Simulation summary

| formula | space group | observed | functional | remark | result |
|---|---|---|---|---|---|
| P4_2/mnm MgF2(101)/C2/c ZnSiO3(100) interface | - | - | r2SCAN+rVV10 | - | shortest interatomic distance across the interface 1.95 angstrom |
| P4_12_12 SiO2(101) deposited on R-3m CdCl2(0001) | - | - | r2SCAN+rVV10 with HSE06 band edges | - | band offset VBM(film) − VBM(substrate) 0.354 eV; band offset CBM(film) − CBM(substrate) 3.05 eV |
| TiVO3 (titanium vanadium oxide) | R-3, No. 148 | - | DFT (r2SCAN) | - | cell volume per atom 10 Å^3/atom |
| Im-3m Mo(110)/R-3c Al2O3(01-12) interface, fit 2 | - | - | r2SCAN+rVV10 | this method failed a lab check: work of separation | work of separation 2.00 J/m² |
| Fm-3m NaBr(100)/R-3m CuCrO2(1-102) interface | - | - | r2SCAN+rVV10 | - | work of separation 0.446 J/m²; shortest interatomic distance across the interface 2.74 angstrom; dipole-induced potential shift at the interface -0.486 eV |
| Ce(001)/ThO2(110) (fluorite structure) interface | - | - | r2SCAN+rVV10 | this method failed a lab check: a work of adhesion's change between two substrates | work of separation 1.55 J/m²; work of adhesion (lesser of the work of separation and twice the metal surface energy) 1.55 J/m²; Young–Dupré contact angle 86.6 degrees |
| Fm-3m Al(110) on P-3m1 La2O2S(0001), fit 3 | - | - | r2SCAN+rVV10 with HSE06 band edges | this method failed a lab check: a barrier's change between two metals on one substrate | n-type SBH 0.790 eV; p-type SBH 3.29 eV |
| In4GaN5 | P21 | Ga0.2In0.8N (alloy, P63mc): band gap 0.98 eV (film, 10 K, photoluminescence) | hybrid DFT (HSE06) | - | computed smallest valence-to-conduction band separation at the same k-point 0.94 eV; computed energy gap including spin-orbit interaction 0.94 eV |